* zinc-blende SiGe, strained +3.38% in shear between [110] and [001]: DFT (PBEsol) min. optical phonon freq. at Γ (imag. as negative) 400.3 cm⁻¹
* wurtzite-derived beta-GaCuO₂, -1.5% biaxial strain in (100), no Poisson relaxation: DFT (PBEsol) min. optical phonon freq. at Γ (imag. as negative) 39.88 cm⁻¹
* GaNbCGe (space group P3m1): PET-OMat-S (machine-learned potential) min. optical phonon freq. at Γ (imag. as negative) -59.29 cm⁻¹
* TaTe₂ (space group R3̄m): vdW-DF2 min. optical phonon freq. at Γ (imag. as negative) 100.4 cm⁻¹
* GaInN₂ (space group P3m1), (0001) in-plane biaxial strain of -2%: SevenNet-l3i5 (machine-learned potential) min. optical phonon freq. at Γ (imag. as negative) 106.1 cm⁻¹
* PbAu₂ (space group Fd3̄m), (110) in-plane biaxial strain of +2.4%: DFT-LDA min. optical phonon freq. at Γ (imag. as negative) -30.50 cm⁻¹
* VZr₂HfN₄ (space group P4mm): MACE-MPA-0 (machine-learned potential) min. optical phonon freq. at Γ (imag. as negative) 91.00 cm⁻¹
* Sr3SnTi2O9 (space group Cmmm): MACE-MPA-0 (machine-learned potential) min. optical phonon freq. at Γ (imag. as negative) -175.2 cm⁻¹
* GaInP₂ (space group P4̄m2), with the lattice vectors of InGaAs₂: PET-MAD-S 1.6 (machine-learned potential) min. optical phonon freq. at Γ (imag. as negative) 90.29 cm⁻¹
* Li₂SrSi₂ (space group I4/mmm): PET-OMat-S (machine-learned potential) min. optical phonon freq. at Γ (imag. as negative) 126.3 cm⁻¹
* Pt₆FeMn (space group P4/mmm): SevenNet-0 (machine-learned potential) min. optical phonon freq. at Γ (imag. as negative) 57.48 cm⁻¹
* YSc₂N₃ (space group Immm), with the lattice vectors of Sc₂InN₃: PET-OMat-S (machine-learned potential) min. optical phonon freq. at Γ (imag. as negative) 197.7 cm⁻¹
* AlZnPS (space group R3m): DFT (PBEsol) min. optical phonon freq. at Γ (imag. as negative) 82.86 cm⁻¹
* MgZnO2 (space group Pmc21): rigid-ion Morse (force field) min. optical phonon freq. at Γ (imag. as negative) 96.36 cm⁻¹
* 2H-CuAlO2 (space group P63/mmc), +2.4% biaxial strain in the (0001) plane, other dimensions held: PBEsol+D3(BJ) min. optical phonon freq. at Γ (imag. as negative) 74.94 cm⁻¹, average ε∞ 5.636; vs experiment: unstrained CuAlO2 (R-3m): electronic permittivity = 3.6 (single crystal, along c, refractive index from interference fringes)
* Cs₂ClBr (space group P4/mmm), (001) in-plane biaxial strain of +2.4%: PET-OMAD-S (machine-learned potential) min. optical phonon freq. at Γ (imag. as negative) 30.33 cm⁻¹
* matlockite-type BaFI (space group P4/nmm), -0.8% uniaxial strain along [100]: DFT (PBEsol) min. optical phonon freq. at Γ (imag. as negative) 65.90 cm⁻¹, average ε∞ 3.907, orientationally averaged refractive index in the long-wavelength limit 1.977
* NbNiSi (space group F-43m): MACE-MPA-0 (machine-learned potential) min. optical phonon freq. at Γ (imag. as negative) 210.1 cm⁻¹
* Al₂AsP (space group P3m1), (101̄0) in-plane biaxial strain of +3%: DFT (PBE) min. optical phonon freq. at Γ (imag. as negative) 92.14 cm⁻¹, average ε∞ 9.043
* TiSi (space group Cmmm), (001) in-plane biaxial strain of +1.5%: DFT-LDA min. optical phonon freq. at Γ (imag. as negative) 142.6 cm⁻¹
* TaHfSe₄, atomically thin sheet, under an in-plane biaxial strain of -3%: PET-OMat-S (machine-learned potential) min. optical phonon freq. at Γ (imag. as negative) 74.03 cm⁻¹
* ZnHgSTe (space group R3m): PET-OMat-S (machine-learned potential) min. optical phonon freq. at Γ (imag. as negative) 20.91 cm⁻¹
* NbTaSe₈ (space group P422): PET-MAD-S 1.6 (machine-learned potential) min. optical phonon freq. at Γ (imag. as negative) 75.02 cm⁻¹
* beta-Li₃PO₄: DFT (PBE) min. optical phonon freq. at Γ (imag. as negative) 158.6 cm⁻¹, average ε∞ 2.527, orientationally averaged refractive index in the long-wavelength limit 1.590; vs experiment: refractive index = 1.55 (lithiophosphate, at 589 nm, least principal value)
* SnZr₂Sr₃O₉ (space group P4/mmm): rigid-ion Morse (force field) min. optical phonon freq. at Γ (imag. as negative) 70.55 cm⁻¹
* TiZrO₄ (space group Cmmm), -0.75% strain applied along the [001] axis: PET-MAD-S 1.6+D3(BJ) (machine-learned potential) min. optical phonon freq. at Γ (imag. as negative) -176.2 cm⁻¹
* CdHgSTe (space group P3m1), -0.8% biaxial strain in the (0001) plane: PET-OMat-S+D3(BJ) (machine-learned potential) min. optical phonon freq. at Γ (imag. as negative) 14.30 cm⁻¹
* ZrCdCSe (space group P3m1), +1% strain applied along the [0001] axis: SevenNet-l3i5 (machine-learned potential) min. optical phonon freq. at Γ (imag. as negative) 69.49 cm⁻¹
* Cu₂Sc (space group I4/mmm), (001) in-plane biaxial strain of +1.6%: PET-MAD-S 1.6 (machine-learned potential) min. optical phonon freq. at Γ (imag. as negative) 147.9 cm⁻¹
* GaIn₂NSb₂ (space group P3m1): DFT (PBE) min. optical phonon freq. at Γ (imag. as negative) 43.88 cm⁻¹
* MgHgS2 (space group R3m), -3% biaxial strain in the (0001) plane: PET-MAD-S 1.6 (machine-learned potential) min. optical phonon freq. at Γ (imag. as negative) 42.20 cm⁻¹
* AlCNi₃ (space group Pm3̄m): DFT (PBEsol) min. optical phonon freq. at Γ (imag. as negative) 110.9 cm⁻¹